compound	symmetry	case	functional	remark	result	observed
NbSSe	-	sheet, -1.5% in-plane biaxial strain	r2SCAN	doubtful	work function 5.69 eV	-
Ca8MnSi2O14	C2, No. 5	-	r2SCAN	-	largest spin moment on one atom 2.830 μB	-
FeAuGa2	P4/mmm	-	SevenNet-l3i5 (machine-learned potential)	-	energy of formation -0.08 eV/atom	-
MnCoPtPd	Pmmm, No. 47	at the lattice parameters of MnCoPtNi	LDA	-	theoretical band gap 0.00 eV	-
Sn2HfGeN4	Cm	-	HSE06@PBE	-	theoretical smallest direct gap 2.327 eV	-
Ni3Pt	Pm-3m, No. 221	at the lattice parameters of Ni3Fe	PBE	-	bulk modulus 320 GPa	-
GaAlBi2	P-4m2, No. 115	-	MACE-MPA-0 (machine-learned potential)	without LO-TO splitting	top optical phonon 253 cm-1	-
MnCoB8	P2/m, No. 10	-	SevenNet-l3i5 (machine-learned potential)	-	shear modulus (Hill average) 114.2 GPa; Young's modulus (Hill average) 288.8 GPa; Poisson's ratio (Hill average) 0.264; longitudinal speed of sound in a polycrystal 8.845 km/s; transverse speed of sound in a polycrystal 5.005 km/s; elastic Debye temperature 854.4 K	-
KGeI3	R3m	-	r2SCAN	-	theoretical smallest direct gap 1.176 eV	-
Ga4Al4N7As	Pm, No. 6	pressurized to 1.5 GPa	PBE+D3	-	density of states within about 0.4 eV of the Fermi level 0.053 states/eV per atom	-
Be3GaPBi2	P-6m2, No. 187	-	PBE	-	volume 20.4 Å³/atom	-
CsCl-type LaMg	-	-	r2SCAN	-	bulk modulus 35 GPa	-
TiWNS	P-6m2, No. 187	-	PET-OMat-S (machine-learned potential)	without LO-TO splitting	top optical phonon 541 cm-1	-
TiWO5	Pmn21	-	MACE-MPA-0 (machine-learned potential)	without LO-TO splitting	top optical phonon 880 cm-1	-
MoZn3	Pm-3m, No. 221	-	PBE	-	density of states within about 0.2 eV of the Fermi level 0.259 states/eV per atom; mean Fermi velocity 4.690 10⁵ m/s	-
perovskite SrCoO3	-	(001)-plane biaxial strain: -3%	MACE-MPA-0 (machine-learned potential)	-	energy relative to the unstrained cell 6.910 meV/atom; mean in-plane stress, positive in tension -3.796 GPa	-
B2 SiRu	-	-	PET-OMat-S (machine-learned potential)	without LO-TO splitting	top optical phonon 230 cm-1	-
SrAl2Ag	P4/mmm	-	PET-OMat-S (machine-learned potential)	without LO-TO splitting	top optical phonon 250 cm-1	-
FeNi2ReO6	R3, No. 146	-	r2SCAN	-	largest spin moment on one atom 3.980 μB	-
SnSb2Te4	-	sheet	r2SCAN	-	electron affinity 4.12 eV	-
TiP	Fm-3m, No. 225	-	LDA	-	bulk modulus 153 GPa	-
Hf4Al2CN	P-3m1, No. 164	(0001)-plane biaxial strain: +1%	PET-MAD-S 1.6 (machine-learned potential)	-	energy relative to the unstrained cell 3.052 meV/atom; mean in-plane stress, positive in tension 2.994 GPa	-
NbWC	P3m1	-	PBEsol	-	density of states within about 0.2 eV of the Fermi level 0.364 states/eV per atom; mean Fermi velocity 6.230 10⁵ m/s	-
Zn2ZrTiO6	C2/m, No. 12	(001)-plane biaxial strain: +2%	PET-OMat-S (machine-learned potential)	-	energy relative to the unstrained cell 6.638 meV/atom; mean in-plane stress, positive in tension 4.128 GPa	-
CrSe2	P-3m1	-	r2SCAN	-	net moment 0.77 μB/atom	-
CaMoS2Cl	I-4m2, No. 119	-	LDA	-	lattice constant a 3.816 Å; lattice constant c 15.56 Å; density 3.454 g/cm³; mean distance to the nearest neighbour 2.431 Å	-
rock-salt GaN	Fm-3m, No. 225	-	WC	-	volume 9.6 Å³/atom	GaN (P63mc): volume 11.52 Å³/atom (diffraction)
TaSi	Pnma, No. 62	-	PET-OMAD-S (machine-learned potential)	-	energy of formation -0.53 eV/atom	-
WNbTe4	P-6m2, No. 187	-	r2SCAN	-	density of states within about 0.2 eV of the Fermi level 0.511 states/eV per atom	-
NbW4	C2/m, No. 12	-	MS2	-	theoretical band gap 0.00 eV	-
PbCoOSe	Cmcm, No. 63	-	WC	-	theoretical band gap 0.00 eV	-
TiPI	P3m1, No. 156	pressurized to 1 GPa	r2SCAN+rVV10+SOC	-	theoretical band gap 0.63 eV	-